First-principles data

Calculations on In4SbSe3 (I4/mmm) with PBEsol yield an elastic constant C33 of 126.0 GPa, an elastic constant C44 of 19.02 GPa, a Poisson's ratio (Hill average) of 0.307, a longitudinal speed of sound in a polycrystal of 3.740 km/s, a transverse speed of sound in a polycrystal of 1.975 km/s and an elastic Debye temperature of 224.4 K.

With SCAN+rVV10, we obtain for Zn on the Al site (ZnAl) (site 1 of 3) in Al₅Cu (P4/mmm) (1 of 20 replaced) (remark: doubtful: it includes the strain energy of another functional's geometry) a substitution energy of -0.08 eV.

With r2SCAN, we obtain for NiPdGeSi (Pmn2₁) a density of states within about 0.2 eV of the Fermi level of 0.268 states/eV per atom.

Calculations on the (101) IrHf₄As surface (P4/mcc) (8.4 Å thick film) with r2SCAN (remark: doubtful: the differences between the cells may be largely numerical noise or rounding) yield a work function of 3.78 eV.

Calculations on Hg on the Al site (HgAl) in Al₂CoFe (P4/mmm) (biaxial ε∥ = +2.25% on (001), 5% Hg) with r2SCAN (remark: doubtful: the cell isn't fully relaxed) yield a density of states within about 0.4 eV of the Fermi level of 0.512 states/eV per atom, a spin polarisation near the Fermi level of -17.73 %, a net spin moment of the cell of 28.27 μB and a largest spin moment on one atom of 2.531 μB.

With HSE12, we obtain for the (010) surface of LiCrGe2O6 (C2/c) (8.5 Å film) an electron affinity of 3.20 eV.

Calculations on Ba4Au3 (P-1) with HISS yield a density of states within about 0.2 eV of the Fermi level of 0.589 states/eV per atom.

Calculations on Rh substituting for Ga in hexagonal YGaO3 (P63cm) (1 in 6) with r2SCAN yield a net spin moment of the cell of 2 μB and a largest spin moment on one atom of 1.268 μB.

With HISS, we obtain for a neutral La-on-Zn antisite defect (LaZn) in Ga₃ZnLa (I4mm) (cell size N_atoms = 25) a density of states within about 0.4 eV of the Fermi level of 0.240 states/eV per atom.

In the lab, bulk SrP2 (P21/c) shows a smallest direct gap of 1.5 eV (UV-vis spectroscopy). With PBEsol, we obtain for the (001) SrP₂ surface (P2₁/c) (8.9 Å thick film) (remark: doubtful: the cells may differ in a second way, such as a distortion that only some of them made, so their differences needn't come from the stated change) a calculated smallest direct gap of 0.393 eV.

Calculations on Ni₂Ta₃ (I4/mmm) with OFR2 yield a density of states within about 0.2 eV of the Fermi level of 0.742 states/eV per atom.

With BLYP, we obtain for W substituting for V in rutile VO2 (P42/mnm) (25% W) a density of states within about 0.4 eV of the Fermi level of 0.451 states/eV per atom, a spin polarisation near the Fermi level of 87.91 %, a net spin moment of the cell of 4.986 μB and a largest spin moment on one atom of 1.271 μB.

With HISS, we obtain for Al on the Zn site (AlZn) in Cr₃Zn₂O₈ (C2/m) (1 of 4 replaced) a net spin moment of the cell of 13 μB and a largest spin moment on one atom of 2.287 μB.

Calculations on Cl on the N site (ClN) (next to 6 Mo) in AlMoTiN (P-3m1) (1 of 8 replaced) with PBEsol yield a density of states within about 0.4 eV of the Fermi level of 0.540 states/eV per atom.

Calculations on a 2D sheet of SbP (P-1) (2 ML) with r2SCAN yield a calculated band gap of 0.00 eV.

Calculations on the (11-20) BiIn₂Ni₂ surface (P3m1) (4.4 Å thick film) with HSE06 yield a calculated band gap of 0.00 eV.

Calculations on the (110) FeLa₂Ge₄ surface (Amm2) (7.6 Å thick film) with HSE06 (remark: doubtful) yield a work function of 3.40 eV.

Calculations on the (11-20) In₃Pd₂ surface (P-3m1) (9.1 Å thick film) with SCAN+rVV10 yield a calculated band gap of 0.00 eV.

With r2SCAN+rVV10, we obtain for the (110) CrKCs₂Br₆ surface (Fm-3m) (7.9 Å thick film) an electron affinity of 3.87 eV.

With SOGGA, we obtain for the (0001) ZrFe₆Ge₄ surface (R-3m) (19.7 Å thick film) (remark: not the ground state; doubtful: it includes the strain energy of another functional's geometry) a surface energy of 1.94 J/m².

Calculations on S substituting for Br (site 2 of 3) in a sheet of AuAlClBr3 (1 in 18) with HSE06 yield a calculated widest gap near the Fermi level of 2.719 eV, a calculated gap between filled and empty levels of 1.632 eV, a net spin moment of the cell of 1 μB and a largest spin moment on one atom of 0.440 μB.

With SevenNet-l3i5 (machine-learned potential), we obtain for the neutral Ca vacancy (VCa) in Al₃AgAu₄Ca₂ (P-4m2) (30-atom host supercell, chemical potentials taken from the elemental phases) a formation energy of 2.74 eV.

With WC, we obtain for the neutral Si vacancy (VSi) in Rh₅NbSi (P4/mmm) (28-atom host supercell, chemical potentials taken from the elemental phases) (remark: doubtful: it includes the strain energy of another functional's geometry) a formation energy of 4.66 eV.

With HSE06, we obtain for the neutral N vacancy (Vac_N) (site 1 of 2) in VNb₄ZrN₆ (R3) (48-atom host supercell, chemical potentials taken from the elemental phases) (remark: doubtful: it includes the strain energy of another functional's geometry) a formation energy of 2.95 eV.